## Ba3SnO4 (Amm2)
HSE06+BSE results
reflectance at 589 nm: 18.34 %
refractive index at 589 nm: 2.498

## La6BiSbS6 (Cm)
r²SCAN results
volume: 34 Å³ per atom

## NiAs-type BaO (P6_3/mmc), -1% equibiaxial strain in (10-10)
PET-MAD-S 1.6 (machine-learned potential) results
volume: 20 Å³ per atom

## C18H10F3NO6S4 (P-1), at 2 GPa
HSE06+D3(BJ) results
remark: doubtful: the cell isn't fully relaxed
lowest optical phonon at the zone centre (negative if imaginary): 22.96 cm⁻¹

## Ag7Al (Fm-3m)
r²SCAN results
density: 9.561 g/cm³
mean distance to the nearest neighbour: 2.885 Å
lattice constant a: 8.160 Å
mean distance from the Ag site to its 12 nearest neighbours: 2.885 Å

## MnPd4Ni (P-1)
GGA-PBEsol results
density of states within about 0.4 eV of the Fermi level: 1.202 states/eV per atom
spin polarisation near the Fermi level: -21.85 %
highest zone-centre vibration of the computed cell: 236.6 cm⁻¹
largest spin moment on one atom: 3.765 μB

## Sc3CoMn2 (P4/mmm)
DFT-LDA results
remark: doubtful: it includes the strain energy of another functional's geometry
formation energy: 0.0 eV per atom

## Ag2ScInS4 (P2221)
HSE results
formation energy: -0.9 eV per atom

## SrLa2RuO6 (R-3)
r²SCAN results
formation energy: -2.8 eV per atom

## LaPdGa2 (Cmcm)
BEEF-vdW results
formation energy: -0.8 eV per atom

## Mn2InN (P6_3/mmc)
r²SCAN results
remark: not the ground state
magnetic moment: 1.2 μB per atom

## Mg2Hg2Zn3S7 (Cm)
GGA-PBEsol results
formation energy: -0.8 eV per atom

## chalcopyrite AgGaTe2, at 1 GPa
WC results
theoretical smallest direct gap: 0.398 eV
experimental value: AgGaTe2 (I-42d) at ambient pressure: band gap = 1.32 eV

## LaAg5Se4 (C2/m), +1.6% equibiaxial strain in (100)
HSE12 results
theoretical smallest direct gap: 0.962 eV

## Y2FeC (Immm)
GGA-PBEsol results
theoretical band gap: 0.0 eV

## Pb5CdSn2Se8 (Cm)
PET-OMat-S (machine-learned potential) results
formation energy: -0.5 eV per atom